Relaxed structures from a DFT study of F on Te's site in ZnTe (F-43m); F relaxed off the site

They can include metastable forms, forms that only their symmetry keeps from distorting, and reference structures, such as a clean host or a free molecule. Many lattices were held, and may come from another functional.

A supercell with the defect (1 F, 31 Te and 32 Zn atoms, charge +1), relaxed in r2SCAN:
64
Lattice="0 12.228 0 -12.228 0 0 0 0 12.228" pbc="T T T"
Zn -12.212 6.165 0.024
Zn -3.038 9.188 -0.001
Zn -6.084 12.211 0.019
Zn -12.033 12.126 0.199
F -10.698 0.607 1.528
Te -4.584 1.534 1.527
Te -1.555 4.62 1.496
Te -10.697 7.682 1.528
Te -4.583 7.676 1.527
Te -7.651 10.691 1.485
Te -7.611 4.621 1.56
Te -1.517 10.691 1.57
Zn -9.37 12.128 2.865
Zn -9.192 6.164 3.039
Zn -3.093 12.211 3.044
Zn -6.135 3.005 3.082
Zn -3.11 6.123 3.071
Zn -0.045 9.13 3.104
Zn -6.136 9.187 3.061
Zn -0.339 3.391 3.399
Te -7.774 1.469 4.451
Te -1.554 1.491 4.611
Te -10.664 4.621 4.613
Te -4.607 4.561 4.585
Te -7.641 7.646 4.583
Te -1.557 7.611 4.615
Te -10.74 10.691 4.576
Te -4.597 10.705 4.587
Zn -6.173 0.017 6.058
Zn -9.15 3.005 6.099
Zn -3.089 3.052 6.147
Zn -6.116 6.11 6.116
Zn -9.169 9.186 6.097
Zn -3.072 9.176 6.13
Zn -12.216 12.212 6.15
Zn -0.013 6.124 6.168
Te -10.697 1.534 7.642
Te -4.584 1.495 7.642
Te -7.64 4.562 7.618
Te -4.582 7.634 7.641
Te -10.696 7.675 7.642
Te -7.636 10.705 7.627
Te -1.527 4.561 7.665
Te -1.53 10.705 7.655
Zn -6.086 3.052 9.145
Zn -9.162 6.122 9.125
Zn -9.185 12.211 9.14
Zn -3.001 0.016 9.232
Zn -0.024 3.005 9.193
Zn -3.057 6.11 9.175
Zn -6.099 9.176 9.159
Zn -0.003 9.187 9.192
Te -7.613 1.492 10.672
Te -10.731 4.621 10.672
Te -4.559 4.561 10.698
Te -7.609 7.612 10.667
Te -1.525 7.647 10.699
Te -10.654 10.692 10.706
Te -4.57 10.706 10.696
Te -1.392 1.469 10.832
Zn -8.834 3.391 11.893
Zn -3.039 3.005 12.209
Zn -6.066 6.125 12.219
Zn -9.129 9.13 12.186

A supercell with the defect (1 F, 107 Te and 108 Zn atoms, charge +1), relaxed in r2SCAN:
216
Lattice="0 18.342 0 -18.342 0 0 0 0 18.342" pbc="T T T"
Zn -18.327 6.179 0.018
Zn -3.061 9.178 0
Zn -6.11 12.234 0.002
Zn 0.001 12.228 0.001
Zn -9.167 15.283 0
Zn -3.049 15.287 0.003
Zn -12.195 18.325 0.019
Zn -6.117 18.338 0
Zn -18.148 18.24 0.195
F -16.815 0.605 1.528
Te -10.692 1.531 1.527
Te -4.593 1.53 1.531
Te -7.642 4.584 1.529
Te -1.553 4.623 1.497
Te -16.815 7.695 1.526
Te -10.686 7.652 1.532
Te -4.6 7.654 1.524
Te -13.748 10.706 1.529
Te -7.644 10.707 1.528
Te -1.537 10.707 1.528
Te -16.813 13.752 1.53
Te -10.706 13.764 1.524
Te -4.581 13.763 1.533
Te -13.77 16.797 1.486
Te -7.642 16.814 1.529
Te -13.733 4.624 1.561
Te -1.518 16.796 1.572
Zn -15.482 18.241 2.862
Zn -15.304 6.183 3.038
Zn -3.094 18.323 3.04
Zn -12.235 3.012 3.072
Zn -6.121 3.059 3.063
Zn -9.179 6.101 3.062
Zn -3.091 6.149 3.069
Zn -12.223 9.178 3.057
Zn -6.137 9.17 3.065
Zn -0.017 9.202 3.074
Zn -15.285 12.228 3.058
Zn -9.176 12.235 3.055
Zn -3.079 12.215 3.065
Zn -0.031 15.225 3.088
Zn -12.238 15.29 3.054
Zn -6.118 15.282 3.059
Zn -9.167 18.339 3.059
Zn -0.34 3.394 3.398
Te -13.905 1.482 4.436
Te -7.644 1.528 4.587
Te -1.558 1.49 4.614
Te -16.781 4.624 4.608
Te -10.718 4.566 4.58
Te -4.588 4.586 4.588
Te -13.753 7.647 4.588
Te -7.654 7.63 4.59
Te -1.535 7.652 4.591
Te -16.812 10.706 4.594
Te -10.699 10.704 4.586
Te -4.602 10.69 4.593
Te -1.551 13.72 4.611
Te -13.759 13.76 4.582
Te -7.65 13.762 4.586
Te -16.858 16.797 4.574
Te -10.717 16.824 4.573
Te -4.59 16.808 4.595
Zn -12.313 0.012 6.031
Zn -15.271 3.01 6.106
Zn -9.181 3.048 6.119
Zn -3.088 3.061 6.145
Zn -12.227 6.107 6.114
Zn -6.124 6.109 6.125
Zn -0.012 6.15 6.145
Zn -15.284 9.178 6.118
Zn -9.173 9.172 6.116
Zn -3.072 9.171 6.131
Zn -12.227 12.232 6.114
Zn -6.122 12.231 6.118
Zn -0.004 12.214 6.138
Zn -15.287 15.289 6.104
Zn -9.183 15.295 6.109
Zn -3.064 15.275 6.124
Zn -18.327 18.325 6.149
Zn -6.121 18.34 6.118
Te -16.815 1.53 7.649
Te -10.746 1.511 7.595
Te -13.761 4.565 7.622
Te -7.651 4.574 7.645
Te -1.53 4.586 7.645
Te -10.702 7.638 7.638
Te -13.755 10.703 7.642
Te -7.646 10.698 7.644
Te -16.816 13.764 7.638
Te -10.701 13.762 7.64
Te -13.769 16.823 7.626
Te -7.65 16.815 7.641
Te -1.536 16.809 7.649
Te -4.597 1.522 7.656
Te -4.592 7.633 7.652
Te -16.808 7.652 7.655
Te -1.534 10.689 7.659
Te -4.592 13.755 7.651
Zn -9.195 0.005 9.149
Zn -12.223 3.047 9.158
Zn -6.125 3.052 9.185
Zn -0.005 3.058 9.179
Zn -15.281 6.099 9.161
Zn -9.171 6.114 9.171
Zn -3.065 6.108 9.184
Zn -12.226 9.171 9.168
Zn -6.116 9.173 9.175
Zn -0.006 9.167 9.192
Zn -15.285 12.234 9.167
Zn -9.172 12.232 9.17
Zn -3.059 12.229 9.181
Zn -12.232 15.294 9.16
Zn -6.118 15.289 9.176
Zn 0 15.283 9.176
Zn -15.284 18.339 9.175
Zn -3.059 18.34 9.181
Te -13.754 1.529 10.696
Te -7.643 1.511 10.7
Te -1.529 1.528 10.703
Te -16.813 4.584 10.699
Te -10.697 4.574 10.689
Te -4.586 4.574 10.711
Te -13.752 7.629 10.685
Te -7.641 7.639 10.699
Te -1.531 7.63 10.712
Te -16.813 10.707 10.698
Te -10.697 10.698 10.695
Te -4.586 10.698 10.705
Te -13.755 13.762 10.692
Te -7.642 13.757 10.7
Te -1.528 13.762 10.706
Te -16.813 16.814 10.7
Te -10.701 16.815 10.693
Te -4.584 16.814 10.708
Zn -12.225 -0.001 12.221
Zn -3.061 3.046 12.242
Zn -15.279 3.059 12.22
Zn -9.159 3.054 12.217
Zn -12.218 6.109 12.216
Zn -6.112 6.114 12.23
Zn -0.002 6.099 12.238
Zn -15.276 9.168 12.204
Zn -9.166 9.173 12.225
Zn -3.057 9.17 12.232
Zn -18.34 12.233 12.232
Zn -12.223 12.231 12.219
Zn -6.112 12.231 12.23
Zn -15.283 15.283 12.224
Zn -9.166 15.289 12.224
Zn -3.053 15.292 12.24
Zn 0 18.338 12.226
Zn -6.092 0.003 12.253
Te -16.811 1.531 13.749
Te -10.688 1.524 13.745
Te -10.691 7.634 13.747
Te -16.817 7.654 13.742
Te -13.749 10.69 13.738
Te -10.692 13.756 13.749
Te -4.54 1.511 13.804
Te -13.754 4.588 13.753
Te -7.633 4.575 13.755
Te -1.523 4.566 13.777
Te -4.581 7.638 13.761
Te -7.638 10.699 13.756
Te -1.528 10.703 13.757
Te -16.81 13.764 13.76
Te -4.582 13.761 13.76
Te -13.748 16.81 13.751
Te -7.637 16.815 13.76
Te -1.516 16.822 13.773
Zn -15.302 18.325 15.25
Zn -9.165 0 15.284
Zn -6.103 3.048 15.282
Zn -0.015 3.01 15.292
Zn -12.2 3.062 15.256
Zn -9.16 6.11 15.276
Zn -3.057 6.107 15.287
Zn -15.273 6.151 15.254
Zn -12.212 9.172 15.267
Zn -6.111 9.171 15.285
Zn 0.001 9.178 15.281
Zn -15.279 12.215 15.26
Zn -9.162 12.231 15.282
Zn -3.056 12.232 15.286
Zn -18.339 15.288 15.295
Zn -12.22 15.277 15.278
Zn -6.103 15.292 15.29
Zn -2.975 0.011 15.368
Te -13.729 1.491 16.786
Te -7.64 1.529 16.813
Te -16.846 4.624 16.789
Te -10.697 4.587 16.81
Te -4.566 4.566 16.82
Te -7.631 7.631 16.81
Te -1.531 7.648 16.81
Te -13.749 7.653 16.806
Te -16.813 10.707 16.804
Te -10.685 10.691 16.805
Te -4.585 10.704 16.813
Te -13.734 13.722 16.789
Te -7.636 13.762 16.814
Te -1.525 13.759 16.817
Te -16.771 16.797 16.824
Te -10.695 16.811 16.807
Te -4.569 16.822 16.826
Te -1.38 1.481 16.961
Zn -14.946 3.395 18.002
Zn -3.05 3.01 18.327
Zn -9.164 3.059 18.338
Zn -12.197 6.148 18.33
Zn -6.106 6.101 18.34
Zn -15.268 9.202 18.324
Zn -9.153 9.169 18.334
Zn -12.208 12.215 18.335
Zn -15.257 15.225 18.313

A supercell with the defect (1 F, 31 Te and 32 Zn atoms, charge +1), relaxed in HSE06 with r2SCAN's correction to the forces for the k-mesh:
64
Lattice="0 12.2754 0 -12.2754 0 0 0 0 12.2754" pbc="T T T"
Zn -12.256 6.188 0.022
Zn -6.109 12.257 0.017
Zn -12.083 12.177 0.196
F -10.74 0.609 1.531
Te -4.602 1.537 1.533
Te -1.563 4.64 1.503
Te -10.739 7.712 1.533
Te -4.601 7.706 1.534
Te -7.68 10.732 1.493
Te -7.64 4.64 1.565
Te -1.524 10.732 1.574
Zn -9.403 12.179 2.876
Zn -6.157 3.016 3.09
Zn -3.123 6.149 3.083
Zn -9.227 6.19 3.051
Zn -6.157 9.222 3.075
Zn -0.046 9.166 3.115
Zn -3.1 12.259 3.056
Zn -0.349 3.41 3.42
Te -7.803 1.475 4.47
Te -1.565 1.499 4.636
Te -10.707 4.642 4.634
Te -4.625 4.577 4.603
Te -1.563 7.641 4.633
Te -7.671 7.674 4.601
Te -10.78 10.733 4.593
Te -4.615 10.748 4.605
Zn -6.198 0.015 6.082
Zn -9.188 3.016 6.122
Zn -6.14 6.13 6.138
Zn -9.203 9.222 6.12
Zn -3.104 3.061 6.176
Zn -0.013 6.149 6.193
Zn -3.085 9.213 6.153
Zn -12.262 12.258 6.172
Te -7.67 4.578 7.648
Te -10.738 1.537 7.672
Te -4.602 1.497 7.673
Te -1.532 4.578 7.696
Te -10.738 7.706 7.67
Te -4.601 7.662 7.67
Te -7.667 10.746 7.658
Te -1.536 10.746 7.685
Zn -0.02 3.016 9.227
Zn -6.105 3.063 9.177
Zn -3.069 6.132 9.211
Zn -9.197 6.15 9.155
Zn -6.123 9.211 9.192
Zn -0.006 9.221 9.226
Zn -9.221 12.258 9.181
Zn -3.012 0.013 9.27
Te -7.638 1.5 10.71
Te -10.77 4.641 10.709
Te -4.578 4.579 10.742
Te -7.638 7.641 10.708
Te -1.531 7.674 10.742
Te -10.699 10.731 10.748
Te -4.589 10.745 10.738
Te -1.4 1.475 10.873
Zn -8.864 3.407 11.934
Zn -9.163 9.167 12.232
Zn -3.052 3.016 12.258
Zn -6.087 6.149 12.268
Zn -3.051 9.221 12.274

A supercell with the defect (1 F, 31 Te and 32 Zn atoms, charge +1), relaxed in PBEsol with r2SCAN's correction to the forces for the k-mesh:
64
Lattice="0 12.1413 0 -12.1413 0 0 0 0 12.1413" pbc="T T T"
Zn -12.123 6.122 0.02
Zn -6.043 12.122 0.018
Zn -11.949 12.052 0.196
F -10.619 0.642 1.515
Te -4.552 1.521 1.517
Te -1.548 4.592 1.478
Te -10.621 7.632 1.515
Te -4.55 7.623 1.516
Te -7.597 10.614 1.477
Te -7.552 4.591 1.555
Te -1.506 10.615 1.557
Zn -9.3 12.054 2.846
Zn -9.124 6.124 3.018
Zn -3.088 6.077 3.047
Zn -6.089 9.122 3.041
Zn -3.069 12.122 3.024
Zn -6.089 2.982 3.06
Zn -0.047 9.063 3.083
Zn -0.343 3.37 3.381
Te -7.718 1.456 4.421
Te -10.663 10.616 4.542
Te -1.549 1.473 4.586
Te -4.573 4.527 4.553
Te -10.582 4.593 4.585
Te -7.584 7.592 4.552
Te -1.547 7.553 4.584
Te -4.565 10.629 4.557
Zn -6.131 0.017 6.017
Zn -9.087 2.982 6.056
Zn -3.066 3.027 6.104
Zn -6.072 6.064 6.072
Zn -0.01 6.076 6.125
Zn -9.103 9.122 6.052
Zn -3.049 9.11 6.085
Zn -12.129 12.122 6.106
Te -10.622 1.521 7.588
Te -4.552 1.481 7.59
Te -7.585 4.527 7.563
Te -1.517 4.527 7.611
Te -10.62 7.624 7.586
Te -4.55 7.579 7.586
Te -7.582 10.628 7.574
Te -1.522 10.628 7.601
Zn -6.045 3.029 9.082
Zn -0.024 2.982 9.126
Zn -9.097 6.078 9.056
Zn -3.037 6.064 9.109
Zn -6.058 9.109 9.094
Zn -0.005 9.121 9.125
Zn -9.121 12.122 9.079
Zn -2.98 0.016 9.169
Te -7.555 1.475 10.592
Te -4.526 4.526 10.622
Te -10.659 4.592 10.588
Te -7.553 7.553 10.59
Te -1.516 7.591 10.621
Te -10.581 10.614 10.632
Te -4.539 10.627 10.619
Te -1.383 1.455 10.755
Zn -8.773 3.365 11.809
Zn -3.019 2.981 12.124
Zn -6.021 6.076 12.134
Zn -9.061 9.063 12.097
Zn -3.017 9.121 12.139
